Q: What does TPSS give for tetragonal Fr2MoOBr5 (No. 107) (on the lattice of Fr2MoOCl5)?
A: The maximum atom-resolved spin moment is 0.824 Bohr magnetons.

Q: What does PBEsol give for orthorhombic ordered In0.25Al0.75As (No. 38)?
A: The atomic volume is 24.1 Å³/atom.

Task: estimate the PBEsol result for tetragonal Ni2ScGe2 (No. 139).
Answer: bulk resistivity at room temperature 25.9 μΩ-cm

Q: What does LDA give for AgCa2Br5 (C2/c)?
A: The calculated band gap is 2.10 eV.

Task: estimate the MACE-MPA-0 (machine-learned potential) result for Cd5Se3Te2 (R3m) (-1.5% uniaxial strain along [0001]).
Answer: atomic volume 32.6 Å³/atom

Task: estimate the r²SCAN result for monoclinic Li2LaBiSeS3 (No. 6).
Answer: hole conductivity effective mass (directional harmonic mean) 0.446 m_0, highest Γ-point phonon frequency of the simulation cell 279.1 cm^-1 and Li2LaBiSe4–Li2LaBiS4 mixing energy (P2/m endmembers as reference) 7.566 meV per atom

Task: estimate the PBEsol result for TiNbZn2 (P4/mmm).
Answer: atomic volume 15.1 Å³/atom

Task: estimate the TM result for orthorhombic CsGaH2 (No. 63).
Answer: hole conductivity effective mass (directional harmonic mean) 0.238 m_0

Task: estimate the PBEsol result for anatase TiO2 (+4.5% shear strain between [100] and [001]).
Answer: strain-induced change in total energy 3.353 meV per atom and shear stress 2.112 GPa

Q: What does PET-MAD-S 1.6 (machine-learned potential) give for tetragonal K4TlF5 (No. 79)?
A: The lowest optical phonon frequency at Γ (imaginary shown as negative) is 53.82 cm^-1.

Q: What does HSE06 give for Pd3AgCu2 (P4/mmm) (remark: without LO-TO splitting)?
A: The highest-frequency Γ mode without LO–TO splitting is 205 cm^-1.

Q: What does r²SCAN give for hexagonal HfAgGa (No. 187) (on the lattice of HfAgSi)?
A: The ab-plane ρ × λ is 15.50 10⁻¹⁶ Ω m² and the product of resistivity and electron mean free path along the c direction is 9.976 10⁻¹⁶ Ω m².

Q: What does LDA give for orthorhombic Al2SSe2 (No. 44)?
A: The calculated band gap is 2.09 eV.

Task: estimate the r²SCAN result for Ni3RhZr8 (P422).
Answer: near-Fermi-level density of states (DOS, window half-width ≈ 0.4 eV) 1.086 states/eV per atom, highest Γ-point phonon frequency of the simulation cell 217.0 cm^-1 and RhZr2–NiZr2 mixing energy (I4/mcm endmembers as reference) -5.232 meV per atom

Q: What does HSE06 give for chalcopyrite CuGaS2 (No. 122) (-0.75% biaxial strain in the (001) plane)?
A: The strain perpendicular to the (001) plane is 0.853 %.

Task: estimate the r²SCAN result for YAu4 (I4/mmm).
Answer: atomic volume 20.3 Å³/atom

Q: What does r²SCAN give for trigonal MgAg2Te2 (No. 164)?
A: The Debye temperature from elastic constants is 205.1 K.

Q: What does SCAN give for tetragonal Li2AlH5 (No. 123) (remark: doubtful: it includes the strain energy of another functional's geometry)?
A: The enthalpy of formation is -0.16 eV/atom.

Task: estimate the SevenNet-0 (machine-learned potential) result for monoclinic Li3AgSn2O6 (No. 4).
Answer: bulk modulus 56 GPa

Task: estimate the LAK result for cubic MgTe (No. 216).
Answer: atomic volume 34.6 Å³/atom
Measurements on MgTe (P63mc) find a volume of 33.00 Å³/atom (diffraction).

Q: What does r²SCAN give for ScRu2Ga (Fm-3m) (on the lattice of ScCu2Ga)?
A: The mean NN distance is 2.655 Å and the mean distance d_avg of the 8 nearest atoms from the Ru site is 2.655 Å.

Task: estimate the PBEsol result for tetragonal TaPdZn2 (No. 123) (remark: without LO-TO splitting).
Answer: highest-frequency Γ mode without LO–TO splitting 221 cm^-1

Task: estimate the r2SCAN+D3(BJ) result for trigonal ordered ZrS0.5Se0.5Te (No. 156) (at 1.5 GPa).
Answer: volume change -4.455 %

Task: estimate the LDA result for Ca4TeSIBr (P2/m).
Answer: enthalpy of formation -1.75 eV/atom

Task: estimate the r²SCAN result for orthorhombic TaW3Nb2 (No. 35).
Answer: enthalpy of formation -0.03 eV/atom

Q: What does TM give for NiIn2 (I4/mcm)?
A: The enthalpy of formation is -0.19 eV/atom.

Q: What does PBEsol give for orthorhombic Mg3Ti3In2 (No. 38)?
A: The enthalpy of formation is -0.06 eV/atom.

Q: What does r2SCAN+D3(BJ) give for orthorhombic Ga2AlAs3 (No. 36)?
A: The direction-averaged optical dielectric constant is 9.996 and the static refractive index n(0) averaged over directions is 3.162.

Task: estimate the PET-OMat-S (machine-learned potential) result for monoclinic YSc2Rh3Ni6 (No. 12).
Answer: vt (polycrystal) 2.651 km s⁻¹ and Debye temperature from elastic constants 366.1 K

Task: estimate the HSE06 result for trigonal AlBP2 (No. 156) (+1% uniaxial strain along [1-100]).
Answer: calculated smallest valence-to-conduction band gap at the same k-point 2.006 eV

Task: estimate the PET-MAD-S 1.6 (machine-learned potential) result for LaAu (Cmcm).
Answer: atomic volume 27.6 Å³/atom

Q: What does r²SCAN give for Z-phase TaCrN (No. 129)?
A: The crystallographic density Dx is 12.40 g/cm³, the mean NN distance is 2.099 Å, the a-axis length is 2.996 Å, the lattice parameter c is 7.371 Å and the mean distance d_avg of the 5 nearest atoms from the Ta site is 2.181 Å.